C<sub>3</sub>Si (P-4m2, #115), biaxial ε<sub>∥</sub> = +2%, (001) plane / hybrid DFT (HSE06) / theoretical band-gap energy 2.60 eV
ordered W<sub>0.5</sub>Mo<sub>0.5</sub>S<sub>2</sub> (P-6m2, #187), biaxial ε<sub>∥</sub> = +1%, (0001) plane / GW (G₀W₀@PBE) / theoretical band-gap energy 1.24 eV; vs experiment: unstrained W0.5Mo0.5S2 (alloy, P63/mmc): band gap 1.4 eV (photoluminescence at ambient conditions)
WN (P6<sub>3</sub>mc, #186) / DFT (PBEsol) / volume per atom 11.6 Å3/atom; vs experiment: WN (P-6m2): volume 10.23 Å³/atom (diffraction)
MoN (P6<sub>3</sub>/mmc, #194) / vdW-DF-cx (remark: doubtful: it includes the strain energy of another functional's geometry) / energy difference ΔE with respect to the P63mc phase 10.10 meV atom⁻¹
κ-Al<sub>2</sub>O<sub>3</sub>, biaxial ε<sub>∥</sub> = -1%, (001) plane / r²SCAN+D3(BJ)-ATM / volume per atom 8.8 Å3/atom; vs experiment: unstrained Al2O3 (Pna21): volume 8.97 Å³/atom (diffraction)
YInB2N4 (Cm) / PET-OMat-S (machine-learned potential) / bulk modulus 112 GPa
ordered Cd<sub>0.5</sub>Hg<sub>0.5</sub>S<sub>0.5</sub>Se<sub>0.5</sub> (R3m, #160), uniaxial [0001] strain of -1.5%, laterally clamped / Stillinger-Weber (force field) / strain energy per atom 1.897 meV atom⁻¹ / stress along the uniaxial loading direction (positive for tension) -1.546 GPa
TaMoCo<sub>6</sub> (P-6m2, #187) / DFT (LDA) / volume per atom 11.0 Å3/atom
Ga<sub>4</sub>Al<sub>4</sub>N<sub>7</sub>As (Pm, #6) / PET-OMat-S (machine-learned potential) / volume per atom 12.4 Å3/atom
CoAl<sub>2</sub> (P-3m1, #164) / DFT (LDA) / longitudinal sound velocity v<sub>l</sub> (polycrystalline) 6.636 km/s / v<sub>t</sub> (polycrystal) 3.618 km/s / Debye temperature from elastic constants 513.3 K
SnO<sub>2</sub> (P3<sub>1</sub>21, #152) / hybrid DFT (HSE06) / theoretical band-gap energy 3.35 eV; vs experiment: SnO2 (P42/mnm): band gap 3.6 eV (n-type)
wurtzite InN (P63mc) / PET-OMAD-S (machine-learned potential) / bulk modulus 129 GPa; vs experiment: bulk modulus 140 GPa (wurtzite, 300 K, adiabatic, derived from measured elastic constants)